Calculated properties

Q: What does SevenNet-l3i5 (machine-learned potential) give for tetragonal C5 Nb2 Si3 (No. 119) (-3.6% biaxial strain in the (001) plane)?
A: The average volume per atom is 11.7 A^3/atom.

Q: What does GGA-PBEsol give for AgInS2 (Ama2)?
A: The average volume per atom is 24.0 A^3/atom.
As measured, AgInS2 (R-3m) has a volume of 19.76 Å³/atom (diffraction).

Q: What does r2SCAN meta-GGA give for tetragonal Co1 Mn4 Nb5 (No. 123)?
A: The average volume per atom is 14.3 A^3/atom.

Q: What does r2SCAN meta-GGA give for orthorhombic Cu4 Ni3 Ru1 (No. 35)?
A: The average volume per atom is 11.5 A^3/atom.

Q: What does r2SCAN meta-GGA give for monoclinic Fe3 Ni1 Pt2 (No. 12) (at 3 GPa)?
A: The average volume per atom is 13.0 A^3/atom.

Task: estimate the GGA-PBEsol result for rhombohedral Cd3 Hg1 Se5 Sn1 (No. 160).
Answer: average volume per atom 23.2 A^3/atom

Task: estimate the HSE06 hybrid DFT result for BeSnPAs (Cc).
Answer: average volume per atom 20.9 A^3/atom

Task: estimate the rev-vdW-DF2 result for trigonal Pt3 S1 Se4 Te1 (No. 156).
Answer: average volume per atom 20.8 A^3/atom

Q: What does DFT-LDA give for trigonal Cd2 F6 Mg1 (No. 162) (remark: doubtful: it relaxed to a cell whose proportions differ from the given one's by over 8%)?
A: The average volume per atom is 12.3 A^3/atom.

Task: estimate the TM result for trigonal Ce1 N2 Na2 (No. 164) (remark: doubtful: the cell isn't fully relaxed).
Answer: average volume per atom 15.1 A^3/atom

Q: What does r2SCAN meta-GGA give for monoclinic K3 Se1 Ta1 Te3 (No. 8) (Cm order with 44% unlike pairs)?
A: The average volume per atom is 38.2 A^3/atom.

Task: estimate the N12 result for monoclinic Co2 Nb3 Si4 V1 (No. 5).
Answer: average volume per atom 13.7 A^3/atom

Q: What does GGA-PBEsol give for chalcopyrite CuAlSe2 (No. 122)?
A: The average volume per atom is 21.3 A^3/atom.
Measurements on it find a volume of 21.54 Å³/atom (diffraction).

Q: What does DFT-LDA give for orthorhombic C1 S2 (No. 62) (at 2 GPa)?
A: The average volume per atom is 19.5 A^3/atom.

Task: estimate the SevenNet-l3i5 (machine-learned potential) result for orthorhombic Mg2 P1 Sb3 (No. 36).
Answer: average volume per atom 32.9 A^3/atom

Q: What does Stillinger-Weber (force field) give for rhombohedral Cd1 Hg1 S1 Te1 (No. 160) (+1% biaxial strain in the (0001) plane)?
A: The average volume per atom is 29.5 A^3/atom.

Task: estimate the rev-vdW-DF2 result for monoclinic Hf1 Se6 Sn1 Ta1 (No. 8) (at 1.5 GPa).
Answer: average volume per atom 23.6 A^3/atom

Q: What does PET-MAD-S 1.6 (machine-learned potential) give for NaCl-type CdTe (+0.75% biaxial strain in the (111) plane)?
A: The average volume per atom is 28.5 A^3/atom.
Experiment gives unstrained CdTe (F-43m) a volume of 34.01 Å³/atom (diffraction).

Task: estimate the MACE-MPA-0 (machine-learned potential) result for triclinic Cu1 In1 Mg2 Se4 (No. 1) (P1 order with 54% unlike pairs).
Answer: average volume per atom 26.2 A^3/atom

Q: What does r2SCAN meta-GGA give for monoclinic Al4 As3 Ga2 Sb3 (No. 8)?
A: The average volume per atom is 26.1 A^3/atom.

Task: estimate the HSE06 hybrid DFT result for rhombohedral C5 Ti1 V4 (No. 166) (at 6 GPa).
Answer: average volume per atom 8.8 A^3/atom

Q: What does PET-OMat-S (machine-learned potential) give for rhombohedral Nb6 Ti7 (No. 166)?
A: The average volume per atom is 17.7 A^3/atom.

Task: estimate the HSE06 hybrid DFT result for hexagonal Cs1 Ge2 Pd1 Rb1 (No. 187).
Answer: average volume per atom 45.7 A^3/atom

Q: What does PET-OMat-S (machine-learned potential) give for tetragonal Cd1 Pd6 Pt1 (No. 123)?
A: The average volume per atom is 15.8 A^3/atom.

Q: What does GGA-PBEsol give for LaMnGe (P4/nmm) (-1% uniaxial strain along [001])?
A: The average volume per atom is 20.4 A^3/atom.

Q: What does r²SCAN+D3(BJ) give for monoclinic C3H9ClSn (No. 11)?
A: The average volume per atom is 11.6 A^3/atom.

Q: What does GGA-PBEsol give for Pb5Si4C3 (Pm) (at 1 GPa)?
A: The average volume per atom is 22.2 A^3/atom.

Task: estimate the MACE-MPA-0 (machine-learned potential) result for tetragonal Cu1 Gd2 O4 (No. 139) (-0.8% uniaxial strain along [100]).
Answer: average volume per atom 13.0 A^3/atom
Measurements on unstrained Cu1 Gd2 O4 (I4/mmm) find a volume of 12.75 Å³/atom (diffraction).

Q: What does DFT-LDA give for orthorhombic Al1 Sc6 Zn5 (No. 65)?
A: The average volume per atom is 17.4 A^3/atom.

Task: estimate the GGA-PBEsol result for orthorhombic Fe3 Pd5 (No. 65) (spins ferromagnetic).
Answer: average volume per atom 13.7 A^3/atom

Q: What does N12 give for orthorhombic Al3 Bi2 P3 S3 (No. 25)?
A: The average volume per atom is 25.3 A^3/atom.

Q: What does MACE-MPA-0 (machine-learned potential) give for orthorhombic Hg1 Mn2 S2 Te1 (No. 44) (remark: not the ground state)?
A: The average volume per atom is 26.7 A^3/atom.